DFT results

Within MACE-MPA-0 (machine-learned potential), Ag3Zn5 [Cmmm] (remark: doubtful: it relaxed to a cell whose proportions differ from the given one's by over 8%) is found to have a bulk modulus B_0 of 76 GPa.
Within r2SCAN, body-centered cubic platinum is found to have a volume of 16 Å^3/atom. Experimentally, Pt (Fm-3m) has a volume of 15.08 Å³/atom (diffraction).